First-principles data

1. AuNiO₂ in P6₃/mmc: GGA-PBEsol density of states within about 0.2 eV of the Fermi energy 0.570 states/eV per atom, spin polarization around the Fermi energy 53.43 %, maximum local spin moment 0.556 μ_B
2. Ba₂TiSnO₆ in Pmm2, (001)-plane biaxial strain: -2%: rigid-ion Morse (force field) (remark: doubtful) V/N 13.2 Å³ per atom
3. juangodoyite (Na2CuC2O6) in P21/c: GGA-PBE cell parameter a 5.775 Å, b lattice parameter 8.136 Å, length of lattice vector c 6.330 Å, theoretical density 2.838 g/cc, nearest-neighbor distance averaged over all atoms 1.553 Å, interaxial angle β in the conventional cell 115.4 degrees; vs lab value: a = 5.645, c = 6.171 Å (powder, X-ray diffraction, on the paper's own axes), density 2.984 g/cm³ (juangodoyite, powder, calculated from X-ray cell)
4. Bi₃AsSeTe₅ in Cm: GGA-PBEsol V/N 31.7 Å³ per atom
5. SnO2 in P42/nmc: r²SCAN calculated bandgap energy 1.33 eV; vs lab value: SnO2 (P42/mnm): band gap 3.7 eV (n-type)
6. Co₂Ag₂In₃Al₃ in Pm, (001)-plane biaxial strain: -4.5%: PET-OMat-S (machine-learned potential) V/N 18.1 Å³ per atom
7. PbB2SnO6 in R-3: SevenNet-0 (machine-learned potential) Voigt–Reuss–Hill shear modulus 40.33 GPa, VRH Young's modulus 106.6 GPa, second-order elastic constant C11 207.1 GPa, second-order elastic constant C12 79.98 GPa, second-order elastic constant C13 72.18 GPa, second-order elastic constant C33 100.3 GPa
8. perovskite potassium nickel trifluoride, (001)-plane biaxial strain: +0.75%: GGA-PBE (remark: not the ground state) maximum local spin moment 1.680 μ_B, strain energy 0.663 meV atom⁻¹, half-trace of the in-plane stress tensor (compression negative) 1.089 GPa; vs lab value: unstrained KNiF3 (perovskite, Pm-3m): ordered moment 2.2 μB (for Ni)
9. ordered Al₀.₅Ga₁.₅O₃ in Cm: GGA-PBE theoretical density 5.204 g/cc, nearest-neighbor distance averaged over all atoms 1.878 Å, cell parameter a 12.31 Å, b lattice parameter 3.040 Å, length of lattice vector c 5.838 Å, interaxial angle β in the conventional cell 104.0 degrees
10. CuIn in Pm3̄m: PET-OMAD-S (machine-learned potential) V/N 16.6 Å³ per atom
11. Sc₂PCl₃ in P4/mmm: PET-MAD-S 1.6 (machine-learned potential) frequency of the lowest Γ-point optical mode (negative values denote imaginary frequencies) 71.28 cm^-1
12. rhombohedral antimony in R3̄m, uniaxial [112̄0] strain of -0.5%: PBEsol+SOC (remark: doubtful) density of states within about 0.2 eV of the Fermi energy 0.086 states/eV per atom
13. rocksalt mercury sulfide, with the lattice vectors of CdS: CHGNet 0.3.0 (machine-learned potential) Voigt–Reuss–Hill shear modulus 9.12 GPa, VRH Young's modulus 26.47 GPa, second-order elastic constant C11 117.5 GPa, second-order elastic constant C12 79.21 GPa, second-order elastic constant C44 5.27 GPa, polycrystalline Poisson's ratio ν (Hill average) 0.452
14. Co7NiSi8 in R3, +1.5% biaxial strain in the (0001) plane: PET-OMat-S (machine-learned potential) V/N 11.1 Å³ per atom
15. RbH₈InN₄ in P4/n, (001)-plane biaxial strain: -0.75%: GGA-PBEsol V/N 11.1 Å³ per atom
16. ordered TiSe₁.₅Te₀.₅ in P3m1: rev-vdW-DF2 density of states within about 0.2 eV of the Fermi energy 0.509 states/eV per atom
17. polar orthorhombic zirconia, (001)-plane biaxial strain: -3%: CHGNet 0.3.0 (machine-learned potential) V/N 11.4 Å³ per atom; vs lab value: unstrained ZrO2 (Pca21): volume 11.28 Å³/atom (diffraction)
18. HfSSe in P3̄m1: B3LYP calculated bandgap energy 1.24 eV
19. Cu₂Cd in P6₃/mmc, uniaxial [112̄0] strain of +2%: GGA-PBEsol density of states within about 0.4 eV of the Fermi energy 0.355 states/eV per atom, strain energy 1.758 meV atom⁻¹, uniaxial stress (tension positive) 2.128 GPa
20. Cu₂AgSn in Fm3̄m, +2.25% equibiaxial strain in (001), other strain components zero: WC density of states within about 0.2 eV of the Fermi energy 0.221 states/eV per atom, Fermi-surface average of v_F 12.00 10⁵ m/s, strain energy 11.33 meV atom⁻¹, half-trace of the in-plane stress tensor (compression negative) 4.881 GPa
21. LuScSi₂O₇ in C2, (100)-plane biaxial strain: +3.6%: optB88-vdW calculated bandgap energy 4.46 eV
22. copper cobalt tin selenide (Cu₂CoSnSe₄) in C2: r²SCAN maximum local spin moment 2.306 μ_B
23. Zn₂NBr in Pnma, (100)-plane biaxial strain: +2.4%: HSE06@PBE calculated bandgap energy 2.85 eV; vs lab value: unstrained Zn2NBr (Pna21): band gap 3.28 eV
24. ZrTi₂O₆ in C2: SevenNet-0 (machine-learned potential) formation energy -3.06 eV/atom
25. YHf₂Zr in P6̄m2: PET-MAD-S 1.6 (machine-learned potential) V/N 24.6 Å³ per atom
26. Al₅PAs₂Sb₂ in Cm, uniaxial [001] strain of +2.4%: GGA-PBE (remark: doubtful) electron band mass 0.36 m0
27. VSnSe₄ in P3̄m1, uniaxial [112̄0] strain of +1.5%: r²SCAN calculated bandgap energy 0.00 eV
28. MgZnW₂O₈ in P2, (001)-plane biaxial strain: +2%: PET-OMAD-S (machine-learned potential) strain energy 5.934 meV atom⁻¹, half-trace of the in-plane stress tensor (compression negative) 4.169 GPa
29. Ni₂Cu₃ in R3̄m, under uniaxial strain of +3% in the [0001] direction, other dimensions fixed: GGA-PBEsol (remark: doubtful) maximum local spin moment 0.146 μ_B
30. aluminum niobate (AlNbO₄) in P4̄m2: LAK calculated bandgap energy 2.58 eV
31. Sr₂Hg₄CdSn in R3̄m: GGA-PBE bulk modulus 33 GPa
32. Pt₂Co₂SiPd₃ in Pm: PET-OMat-S (machine-learned potential) V/N 14.0 Å³ per atom